Hf3NbC2Si2 [P3m1] by TM -> density of states within about 0.2 eV of the Fermi level 0.459 states/eV per atom
Cu6InGe [P4/mmm] by r²SCAN -> density of states within about 0.2 eV of the Fermi level 0.283 states/eV per atom
ordered NbPd2In0.5Ga0.5 [Pmmm], shear strain of +2.25% between the [001] and [100] directions by LDA -> density of states within about 0.2 eV of the Fermi level 0.658 states/eV per atom
Ni2CuPb [Fm-3m] by LDA -> density of states within about 0.2 eV of the Fermi level 0.543 states/eV per atom, mean Fermi velocity 6.122 10⁵ m/s
NbSnS2Se2 [P-3m1], +1% (0001) biaxial strain by rev-vdW-DF2 -> density of states within about 0.2 eV of the Fermi level 0.390 states/eV per atom, energy relative to the unstrained cell 1.959 meV/atom, mean in-plane stress, positive in tension 1.474 GPa
monostrontium ruthenate (SrRuO3) [Imma] by PBEsol -> density of states within about 0.2 eV of the Fermi level 0.493 states/eV per atom, spin polarisation near the Fermi level -19.66 %, largest spin moment on one atom 1.223 μB [lab value: SrRuO3 (Pnma): ordered moment 1.4 μB (for Ru, at a low temperature, by neutron diffraction, on a powder)]
LuScNi2Ga4 [Amm2] by PBEsol -> density of states within about 0.2 eV of the Fermi level 0.377 states/eV per atom
InPd6Te [P4/mmm] by HSE06 -> density of states within about 0.2 eV of the Fermi level 0.309 states/eV per atom, shear modulus (Hill average) 44.13 GPa, Young's modulus (Hill average) 120.7 GPa, elastic constant C11 198.7 GPa, elastic constant C12 130.2 GPa, elastic constant C13 129.8 GPa
Ti5Ir4Al [P4/mmm] by r²SCAN -> density of states within about 0.2 eV of the Fermi level 1.030 states/eV per atom
La2Mn3ZnSn4 [P-4m2] by BEEF-vdW (remark: not the ground state) -> density of states within about 0.2 eV of the Fermi level 0.666 states/eV per atom, spin polarisation near the Fermi level -43.70 %, largest spin moment on one atom 3.491 μB
indium(II) selenide (InSe) [Pm-3m], constrained to the InTe lattice by HSE06 -> density of states within about 0.2 eV of the Fermi level 0.465 states/eV per atom, mean Fermi velocity 6.938 10⁵ m/s
Ta2Se3 [P2_1/m], -0.75% (100) biaxial strain by MS-PBEl -> density of states within about 0.2 eV of the Fermi level 0.398 states/eV per atom
ordered Hf0.5Ti0.5SSe [P-3m1], +0.5% (0001) biaxial strain by LDA -> density of states within about 0.2 eV of the Fermi level 0.247 states/eV per atom
AuAlOSe [P4/nmm] by LDA+U -> density of states within about 0.2 eV of the Fermi level 0.239 states/eV per atom
β1-trinickel silicide, shear strain of +2.4% between the [110] and [001] directions by LDA -> density of states within about 0.2 eV of the Fermi level 0.521 states/eV per atom, mean Fermi velocity 1.549 10⁵ m/s, energy relative to the unstrained cell 2.800 meV/atom, shear stress 3.700 GPa
Nb3Ni4 [I4/mmm], -0.75% (110) biaxial strain by r²SCAN -> density of states within about 0.2 eV of the Fermi level 0.606 states/eV per atom, energy relative to the unstrained cell 2.027 meV/atom, mean in-plane stress, positive in tension -2.796 GPa